{"compound": "AsGa", "system": "-1.5% biaxial strain in the (001) plane", "method": "PBE+D3(BJ)", "remark": "without LO-TO splitting", "maximum zone-center phonon frequency (no LO-TO splitting) [cm-1]": 280, "experimental value": "unstrained AsGa (F-43m): highest zone-centre phonon = 268.2 cm⁻¹ (far-infrared ellipsometry)"}
{"compound": "GeSi₅", "space_group": "P3m1, trigonal", "system": "+2% uniaxial strain along [0001], other dimensions held", "method": "HSE06@PBE", "theoretical E_gap [eV]": 1.08}
{"compound": "Sb₂VW", "space_group": "P6̄m2, hexagonal", "method": "GGA-PBE", "net magnetization [μB per atom]": 0.12}
{"compound": "O₉Rh₄V₂", "space_group": "Pbam, orthorhombic", "method": "r²SCAN", "net magnetization [μB per atom]": 0.46}